GdLuCu2Se4 (space group Pc) was studied in r2SCAN+rVV10, where its formation enthalpy equals -1.37 eV/atom.

RbMn6As7O24 (space group P2_1/m) was studied in r2SCAN+U, where its formation enthalpy equals -1.76 eV/atom.

strontium metaphosphate (space group C2) was studied in r²SCAN, where its formation enthalpy equals -2.67 eV/atom. When SrP2O6 (phase not stated) is measured, the formation enthalpy is -587.5 kcal/mol (derived from vapour pressure data, Knudsen effusion).

Within r²SCAN, CrO2H (space group R-3m) is found to have a formation enthalpy of -1.92 eV/atom. As measured, Cr2O3(H2O) (phase not stated) has a formation enthalpy of -358 kcal/mol (298 K).

Within r2SCAN+rVV10, Ba2InS3Br (space group Ama2) is found to have a formation enthalpy of -1.78 eV/atom.

HfNb4BC4 (space group R-3m) was studied in r²SCAN, where its formation enthalpy equals -0.73 eV/atom.

Na2La2SnGe (space group Pmm2) was studied in r²SCAN, where its formation enthalpy equals -0.59 eV/atom.

CaMgSn (space group F-43m) was studied in r²SCAN, where its formation enthalpy equals -0.56 eV/atom.

CdTiTeO6 (space group P312) was studied in r2SCAN+rVV10, where its formation enthalpy equals -1.97 eV/atom.

Within r²SCAN, Na2CuMnF6 (space group P2_1/c) is found to have a formation enthalpy of -2.64 eV/atom.

BiTeI (space group R3m) was studied in r2SCAN+rVV10, where its formation enthalpy equals -0.41 eV/atom. Experimentally, BiTeI (P3m1) has a formation enthalpy of -82.58 kJ/mol (298 K, EMF data of Aliev and Babanly 2008).

Na5Rh2RuO8 (space group C2/m) was studied in r²SCAN, where its formation enthalpy equals -1.43 eV/atom.

Within r2SCANh, magnesium bismuthate (space group P-31m) (spin-unpolarized) is found to have a formation enthalpy of -1.24 eV/atom.

V5Ge2Si (space group I4/mcm) was studied in r²SCAN, where its formation enthalpy equals -0.41 eV/atom.

Within r²SCAN, RhTaO4 (space group I4_1md) is found to have a formation enthalpy of -2.18 eV/atom.

Within PBE, NaFe2As2 (space group I4/mmm) is found to have a formation enthalpy of -0.25 eV/atom.

Fe2Br3Cl3 (space group R32) was studied in r2SCAN+U+rVV10, where its formation enthalpy equals -0.77 eV/atom.

Within PBE, CsLaAlAsTe2 (space group Cmcm) is found to have a formation enthalpy of -1.08 eV/atom.

La3Ga4Cl (space group I4/mcm) was studied in r²SCAN, where its formation enthalpy equals -1.15 eV/atom.

TiCoSn (space group F-43m) was studied in r²SCAN, where its formation enthalpy equals -0.28 eV/atom.

Within r2SCAN+U, Mn11SiO24 (space group P2) is found to have a formation enthalpy of -1.91 eV/atom.

SrPd2Sn2 (space group I4/mmm) was studied in r²SCAN, where its formation enthalpy equals -0.72 eV/atom.

Within rev-vdW-DF2, RbSnF3 (space group R3m) is found to have a formation enthalpy of -2.56 eV/atom.

CuS4 (space group P2) was studied in PBE, where its formation enthalpy equals -0.05 eV/atom.